{"formula": "InMn7N2", "sg": "No. 123", "xc": "r2SCAN", "formation energy per atom [eV atom⁻¹]": -0.32}
{"formula": "LaCrO3", "sg": "R-3c", "xc": "r2SCAN+U", "formation energy per atom [eV atom⁻¹]": -3.20, "observed": "LaCrO3 (Pnma): formation enthalpy -1536 kJ/mol (298.15 K, from solid-state cell emf measured at 875-1175 K)"}